r2SCAN meta-GGA predicts that Mn7Pd9 (I4/mmm, no. 139) has a largest phonon frequency in the Brillouin zone of 235 cm⁻¹, an average phonon frequency of 156 cm⁻¹, a θD (from mean phonon frequency) of 299 K, a largest phonon band gap of 0 cm⁻¹, a ZPE of 29.0 meV/atom and a gravimetric heat capacity at constant volume (298 K) of 0.283 kJ/(kg K).
r2SCAN+rVV10 gives orthorhombic Ga2Se3 (Imm2) a largest phonon frequency in the Brillouin zone of 306 cm⁻¹, a maximum longitudinal phonon frequency at the Gamma point of 306 cm⁻¹, an average phonon frequency of 161 cm⁻¹, a θD (from mean phonon frequency) of 309 K, a largest phonon band gap of 16 cm⁻¹ and a ZPE of 30.0 meV/atom.
r2SCAN meta-GGA predicts that CaHfV2O8 (I-4m2, no. 119) has a largest phonon frequency in the Brillouin zone of 986 cm⁻¹, a maximum longitudinal phonon frequency at the Gamma point of 982 cm⁻¹, an average phonon frequency of 397 cm⁻¹, a θD (from mean phonon frequency) of 762 K, a largest phonon band gap of 231 cm⁻¹ and a ZPE of 73.9 meV/atom.
r2SCAN+U predicts that CrSnVO6 (P42nm, no. 102) has a largest phonon frequency in the Brillouin zone of 789 cm⁻¹, an average phonon frequency of 394 cm⁻¹, a θD (from mean phonon frequency) of 756 K, a largest phonon band gap of 18 cm⁻¹, a ZPE of 73.3 meV/atom and a gravimetric heat capacity at constant volume (298 K) of 0.518 kJ/(kg K).
r2SCAN+U predicts that Dy2Co(SO4)2(TeO3)2 (P-1, no. 2) has a largest phonon frequency in the Brillouin zone of 1222 cm⁻¹, a maximum longitudinal phonon frequency at the Gamma point of 1221 cm⁻¹, an average phonon frequency of 425 cm⁻¹, a θD (from mean phonon frequency) of 816 K, a largest phonon band gap of 208 cm⁻¹ and a ZPE of 79.1 meV/atom.
r2SCAN meta-GGA gives Sr3GeO5 (P4/ncc, no. 130) a largest phonon frequency in the Brillouin zone of 805 cm⁻¹, a maximum longitudinal phonon frequency at the Gamma point of 805 cm⁻¹, an average phonon frequency of 293 cm⁻¹, a θD (from mean phonon frequency) of 563 K, a largest phonon band gap of 269 cm⁻¹ and a ZPE of 54.6 meV/atom.
r2SCAN meta-GGA gives Gd3InN (Pm-3m, no. 221) a largest phonon frequency in the Brillouin zone of 377 cm⁻¹, an average phonon frequency of 149 cm⁻¹, a θD (from mean phonon frequency) of 286 K, a largest phonon band gap of 140 cm⁻¹, a ZPE of 27.8 meV/atom and a gravimetric heat capacity at constant volume (298 K) of 0.196 kJ/(kg K).
r2SCAN meta-GGA gives olivine-type NaErGeO4 a largest phonon frequency in the Brillouin zone of 861 cm⁻¹, a maximum longitudinal phonon frequency at the Gamma point of 861 cm⁻¹, an average phonon frequency of 348 cm⁻¹, a θD (from mean phonon frequency) of 667 K, a largest phonon band gap of 100 cm⁻¹ and a ZPE of 64.7 meV/atom.
r2SCAN+U gives ScVO3 (R-3, no. 148) a largest phonon frequency in the Brillouin zone of 702 cm⁻¹, a maximum longitudinal phonon frequency at the Gamma point of 679 cm⁻¹, an average phonon frequency of 367 cm⁻¹, a θD (from mean phonon frequency) of 704 K, a largest phonon band gap of 0 cm⁻¹ and a ZPE of 68.2 meV/atom.
r2SCAN+rVV10 predicts that Cu2Ga2Te3S (C2, no. 5) has a largest phonon frequency in the Brillouin zone of 329 cm⁻¹, a maximum longitudinal phonon frequency at the Gamma point of 329 cm⁻¹, an average phonon frequency of 152 cm⁻¹, a θD (from mean phonon frequency) of 292 K, a largest phonon band gap of 54 cm⁻¹ and a ZPE of 28.3 meV/atom.
r2SCAN meta-GGA predicts that 2H-YCuO2 has a largest phonon frequency in the Brillouin zone of 733 cm⁻¹, an average phonon frequency of 303 cm⁻¹, a θD (from mean phonon frequency) of 581 K, a largest phonon band gap of 126 cm⁻¹, a ZPE of 56.3 meV/atom and a gravimetric heat capacity at constant volume (298 K) of 0.439 kJ/(kg K).
r2SCAN meta-GGA gives fluorite CdF2 (Fm-3m, no. 225) a largest phonon frequency in the Brillouin zone of 407 cm⁻¹, a maximum longitudinal phonon frequency at the Gamma point of 388 cm⁻¹, an average phonon frequency of 225 cm⁻¹, a θD (from mean phonon frequency) of 432 K, a largest phonon band gap of 0 cm⁻¹ and a ZPE of 41.8 meV/atom. Measurements on CdF2 (Fm-3m) find a zone-centre LO phonon of 384 cm⁻¹ (fluorite, single crystal, 295 K) and a Debye temperature of 328 K.
r2SCAN+rVV10 gives YAlTe2 (Pm) (remark: may be too low, without LO-TO splitting) a largest phonon frequency in the Brillouin zone of 311 cm⁻¹.
r2SCAN meta-GGA gives elpasolite-type Cs2KAgF6 a largest phonon frequency in the Brillouin zone of 477 cm⁻¹, a maximum longitudinal phonon frequency at the Gamma point of 472 cm⁻¹, an average phonon frequency of 179 cm⁻¹, a θD (from mean phonon frequency) of 344 K, a largest phonon band gap of 151 cm⁻¹ and a ZPE of 33.4 meV/atom.
r2SCAN meta-GGA predicts that Ag2B2SeS3 (C2, no. 5) has a largest phonon frequency in the Brillouin zone of 695 cm⁻¹, a maximum longitudinal phonon frequency at the Gamma point of 682 cm⁻¹, an average phonon frequency of 285 cm⁻¹, a θD (from mean phonon frequency) of 546 K, a largest phonon band gap of 68 cm⁻¹ and a ZPE of 53.0 meV/atom.
r2SCAN+rVV10 gives Ba4ZrAs4 (P42/nmc, no. 137) a largest phonon frequency in the Brillouin zone of 269 cm⁻¹, a maximum longitudinal phonon frequency at the Gamma point of 269 cm⁻¹, an average phonon frequency of 111 cm⁻¹, a θD (from mean phonon frequency) of 212 K, a largest phonon band gap of 70 cm⁻¹ and a ZPE of 20.6 meV/atom.
r2SCAN meta-GGA predicts that beta-SrCN2 has a largest phonon frequency in the Brillouin zone of 2188 cm⁻¹, a maximum longitudinal phonon frequency at the Gamma point of 2188 cm⁻¹, an average phonon frequency of 516 cm⁻¹, a θD (from mean phonon frequency) of 989 K, a largest phonon band gap of 718 cm⁻¹ and a ZPE of 95.9 meV/atom.
r2SCAN+rVV10 predicts that KMgIrCl6 (P-31c, no. 163) has a largest phonon frequency in the Brillouin zone of 338 cm⁻¹, a maximum longitudinal phonon frequency at the Gamma point of 338 cm⁻¹, an average phonon frequency of 188 cm⁻¹, a θD (from mean phonon frequency) of 361 K, a largest phonon band gap of 32 cm⁻¹ and a ZPE of 35.0 meV/atom.
r2SCAN+rVV10 predicts that Ba2TeS (P63/mmc) has a largest phonon frequency in the Brillouin zone of 227 cm⁻¹, a maximum longitudinal phonon frequency at the Gamma point of 227 cm⁻¹, an average phonon frequency of 104 cm⁻¹, a θD (from mean phonon frequency) of 200 K, a largest phonon band gap of 0 cm⁻¹ and a ZPE of 19.4 meV/atom.
r2SCAN+rVV10 predicts that CuS2F (C2221, no. 20) has a largest phonon frequency in the Brillouin zone of 655 cm⁻¹, an average phonon frequency of 239 cm⁻¹, a θD (from mean phonon frequency) of 458 K, a largest phonon band gap of 175 cm⁻¹, a ZPE of 44.4 meV/atom and a gravimetric heat capacity at constant volume (298 K) of 0.595 kJ/(kg K).
r2SCAN meta-GGA gives PbAlIO6 (P312) a largest phonon frequency in the Brillouin zone of 769 cm⁻¹, a maximum longitudinal phonon frequency at the Gamma point of 767 cm⁻¹, an average phonon frequency of 397 cm⁻¹, a θD (from mean phonon frequency) of 761 K, a largest phonon band gap of 15 cm⁻¹ and a ZPE of 73.7 meV/atom.
r2SCAN meta-GGA gives Sc3C4 (P4/mnc) a largest phonon frequency in the Brillouin zone of 1721 cm⁻¹, an average phonon frequency of 442 cm⁻¹, a θD (from mean phonon frequency) of 848 K, a largest phonon band gap of 533 cm⁻¹, a ZPE of 82.3 meV/atom and a gravimetric heat capacity at constant volume (298 K) of 0.685 kJ/(kg K).
r2SCAN+U predicts that AlCrTiO6 (P42nm, no. 102) (remark: has imaginary modes; may be too low, without LO-TO splitting) has a largest phonon frequency in the Brillouin zone of 821 cm⁻¹.
r2SCAN meta-GGA gives C15 SrRh2 a largest phonon frequency in the Brillouin zone of 216 cm⁻¹, an average phonon frequency of 121 cm⁻¹, a θD (from mean phonon frequency) of 233 K, a largest phonon band gap of 0 cm⁻¹, a ZPE of 22.6 meV/atom and a gravimetric heat capacity at constant volume (298 K) of 0.247 kJ/(kg K). As measured, SrRh2 (Fd-3m) has a Debye temperature of 237 K (calorimetric, T³ term of the low-temperature heat capacity).